## AgCr4NiTe8 [F-43m]
HSE06 results
remark: doubtful
largest spin moment on one atom: 3.259 μB

## rhombohedral ClFIY [R3m, #160]
rVV10 results
energy of formation: -2.9 eV per atom

## Sr2Pt2InSi [P4mm]
vdW-DF2 results
energy of formation: -0.7 eV per atom

## tetragonal CaLa₂Zn [P4mm, #99]
PBEsol results
remark: without LO-TO splitting
top optical phonon: 154 cm⁻¹

## TiNbGe [P-62m]
SOGGA results
volume: 16 Å³ per atom

## tetragonal AlAu₂Cu [P4/mmm, #123]
LDA results
elastic Debye temperature: 210.7 K

## ScGe2TaO6 [Amm2]
PET-OMAD-S (machine-learned potential) results
bulk modulus: 105 GPa

## trigonal Hf₂S₆Ti [P-3m1, #164]
r²SCAN+D3(BJ) results
lowest optical phonon at the zone centre (negative if imaginary): 20.54 cm⁻¹

## Sr3V2O8 [R-3m], -3.6% biaxial strain in the (0001) plane
PET-OMAD-S+D3(BJ) (machine-learned potential) results
energy relative to the unstrained cell: 17.07 meV/atom
mean in-plane stress, positive in tension: -6.042 GPa

## tetragonal PtRh₂Ru [I-4m2, #119], +1.5% uniaxial strain along [001], other dimensions held
WC results
density of states within about 0.2 eV of the Fermi level: 1.220 states/eV per atom
mean Fermi velocity: 4.386 10⁵ m/s
energy relative to the unstrained cell: 4.225 meV/atom
uniaxial stress, positive in tension: 6.759 GPa

## triclinic AlAsIn₃N₂P [P1, #1], -1% uniaxial strain along [001]
M08-SO results
calculated band gap: 2.8 eV

## orthorhombic LaSe₂ (lanthanum diselenide) [Immm, #71]
HSE06 results
calculated band gap: 1.9 eV
expt.: LaSe2 (P21/c): band gap = 1.06 eV (film, optical transmission)

## LaGaAl [P63/mmc]
PET-OMat-S (machine-learned potential) results
elastic constant C44: 54.24 GPa
Poisson's ratio (Hill average): 0.193
longitudinal speed of sound in a polycrystal: 4.912 km/s
transverse speed of sound in a polycrystal: 3.030 km/s
elastic Debye temperature: 342.0 K

## chalcopyrite copper indium sulfide, at 1.5 GPa
r²SCAN results
remark: doubtful: differences from other cells or methods may come from unequal k-meshes, smearings or other settings
mean lattice thermal conductivity at 300 K: 10.16 W/(m K)
lattice thermal conductivity across the c axis at 300 K: 9.926 W/(m K)
lattice thermal conductivity along the c axis at 300 K: 10.64 W/(m K)
mean lattice thermal conductivity at 300 K with a single isotope of each element: 10.21 W/(m K)
expt.: CuInS2 (chalcopyrite, I-42d) at ambient pressure: thermal conductivity = 0.037 W/(cm K), or 3.7 W/(m K)

## rhombohedral LiNO₃ (lithium nitrate) [R-3c, #167]
evGW0@PBEsol results
calculated smallest direct gap: 8.135 eV

## zinc-blende Sn₀.₅Ge₀.₅
LDA+SOC results
density of states within about 0.2 eV of the Fermi level: 0.061 states/eV per atom